First-principles data

Crystal	Symmetry	System	experiment	Theory	Remark	Result
PtZrSi	F$\bar{4}$3m	-	-	optB88-vdW	-	isotropic Poisson ratio (VRH) 0.328; longitudinal sound velocity v$_l$ (polycrystalline) 5.095 km/s; shear sound speed (polycrystalline) 2.577 km/s; Debye temperature Θ$_D$ from the average sound velocity 320.8 K
cubic perovskite TiPbO$_3$	-	-	TiPbO3 (phase not stated): Poisson's ratio = 0.2 (approximate, ceramic with TiPbO3 main phase); TiPbO3 (P4mm): Debye temperature = 337 K (polycrystal, calorimetric, specific heat)	DFT (LDA)	-	isotropic Poisson ratio (VRH) 0.281; longitudinal sound velocity v$_l$ (polycrystalline) 6.351 km/s; shear sound speed (polycrystalline) 3.505 km/s; Debye temperature Θ$_D$ from the average sound velocity 511.3 K
cubic CsPbCl3	Pm-3m	-	Poisson's ratio = 0.373 (cubic perovskite, 323 K, Hill average of single-crystal constants, pulse ultrasonic elastic constants), longitudinal speed of sound = 2.594 km/s (cubic perovskite, 323 K, isotropic Hill average from single-crystal constants, pulse ultrasonic elastic constants), transverse speed of sound = 1.166 km/s (cubic perovskite, 323 K, isotropic Hill average from single-crystal constants, pulse ultrasonic elastic constants), Debye temperature = 119 K (cubic perovskite, 323 K, from elastic constants, from Hill average velocities, pulse ultrasonic elastic constants)	DFT-PBE	-	isotropic Poisson ratio (VRH) 0.312; longitudinal sound velocity v$_l$ (polycrystalline) 2.951 km/s; shear sound speed (polycrystalline) 1.542 km/s; Debye temperature Θ$_D$ from the average sound velocity 153.3 K
rock-salt SrSe	-	-	-	r2SCAN+D3(BJ)	-	isotropic Poisson ratio (VRH) 0.228; longitudinal sound velocity v$_l$ (polycrystalline) 4.399 km/s; shear sound speed (polycrystalline) 2.611 km/s; Debye temperature Θ$_D$ from the average sound velocity 275.8 K
ordered Cd$_{0.75}$Zn$_{0.25}$S	P$\bar{4}$3m	at the lattice parameters of Cd$_3$ZnSe$_4$	-	DFT-PBEsol	-	isotropic Poisson ratio (VRH) 0.231; longitudinal sound velocity v$_l$ (polycrystalline) 3.881 km/s; shear sound speed (polycrystalline) 2.296 km/s; Debye temperature Θ$_D$ from the average sound velocity 253.6 K
GaAs	-	-	Poisson's ratio = 0.24, Knoop hardness = 7.35 GPa (Knoop microindentation), longitudinal speed of sound = 5.2 km/s (cubic), transverse speed of sound = 3.35 km/s (300 K), Debye temperature = 350 K	DFT-PBEsol	-	isotropic Poisson ratio (VRH) 0.242; Vickers hardness H$_V$ from an empirical formula 6.521 GPa; longitudinal sound velocity v$_l$ (polycrystalline) 4.890 km/s; shear sound speed (polycrystalline) 2.855 km/s; Debye temperature Θ$_D$ from the average sound velocity 333.1 K
cubic ZrBaO$_3$	-	optimized from Pm-3m input geometry	Poisson's ratio = 0.31, Debye temperature = 544 K (from elastic constants, ultrasonic pulse echo)	DFT (LDA)	-	isotropic Poisson ratio (VRH) 0.253; longitudinal sound velocity v$_l$ (polycrystalline) 6.998 km/s; shear sound speed (polycrystalline) 4.026 km/s; Debye temperature Θ$_D$ from the average sound velocity 548.0 K
AlNaCs$_2$Cl$_6$	Fm$\bar{3}$m	-	-	vdW-DF2	-	isotropic Poisson ratio (VRH) 0.267; longitudinal sound velocity v$_l$ (polycrystalline) 3.831 km/s; shear sound speed (polycrystalline) 2.159 km/s; Debye temperature Θ$_D$ from the average sound velocity 233.3 K
ZnMn	Pm$\bar{3}$m	-	-	DFT-PBEsol	doubtful	isotropic Poisson ratio (VRH) 0.365
AlSb	-	-	Poisson's ratio = 0.33 (zincblende), microindentation hardness = 400 kgf/mm² (zinc blende, 20 g load, PMT-3 microhardness tester), longitudinal speed of sound = 4.91 km/s, transverse speed of sound = 2.84 km/s, Debye temperature = 292 K (zincblende, 300 K)	DFT-PBE	-	isotropic Poisson ratio (VRH) 0.256; Vickers hardness H$_V$ from an empirical formula 4.391 GPa; longitudinal sound velocity v$_l$ (polycrystalline) 4.644 km/s; shear sound speed (polycrystalline) 2.660 km/s; Debye temperature Θ$_D$ from the average sound velocity 283.0 K
ZnTe	-	-	Poisson's ratio = 0.3, longitudinal speed of sound = 3.8 km/s (298 K), Debye temperature = 223 K (zincblende, from elastic constants, low-temperature limit)	DFT-PBEsol	-	isotropic Poisson ratio (VRH) 0.292; longitudinal sound velocity v$_l$ (polycrystalline) 3.801 km/s; shear sound speed (polycrystalline) 2.060 km/s; Debye temperature Θ$_D$ from the average sound velocity 225.4 K
HfCd2	Fd-3m	on the lattice of HfZn2	-	DFT-PBEsol	-	isotropic Poisson ratio (VRH) 0.335; longitudinal sound velocity v$_l$ (polycrystalline) 5.719 km/s; shear sound speed (polycrystalline) 2.848 km/s; Debye temperature Θ$_D$ from the average sound velocity 379.6 K